Calculated properties

We ran DFT (r2SCAN) on tetragonal Sr2CuO2Cl2 (space group I4/mmm) and found that its spin moment per Cu atom is 0.50 μB. Measurements on it find an ordered moment of 0.34 μB (K2NiF4 type, single crystal, for Cu, 10 K, neutron diffraction).
We ran PBE+D3 on T′-Nd2CuO4 (space group I4/mmm) (remark: 4f moments left out) and found that its spin moment per Cu atom is 0.00 μB. Measurements on it find an ordered moment of 0.46 μB (for Cu, neutron scattering).
When Cu3CdTi4O12 (space group Im-3) is calculated with revPBE+D3, the spin moment per Cu atom is 0.55 μB.
When Sr2CuO2Br2 (space group I4/mmm) is calculated with r²SCAN+U+rVV10, the spin moment per Cu atom is 0.58 μB.
When LiCuVO4 (space group Imma) is calculated with BLYP (remark: it relaxed far from the starting structure), the spin moment per Cu atom is 0.55 μB. As measured, it has an ordered moment of 0.31 μB (orthorhombically distorted inverse spinel, single crystal, for Cu, elastic neutron diffraction).
We ran rVV10 on Y-123 (Ba2YCu3O7) and found that its spin moment per Cu atom is 0.00 μB.
We ran BEEF-vdW on monoclinic CuCd(SeO3)2 (space group P21/c) and found that its spin moment per Cu atom is 0.59 μB.
When BaHo2CuO5 (space group Pnma) is calculated with DFT-PBEsol (remark: 4f moments left out), the spin moment per Cu atom is 0.53 μB.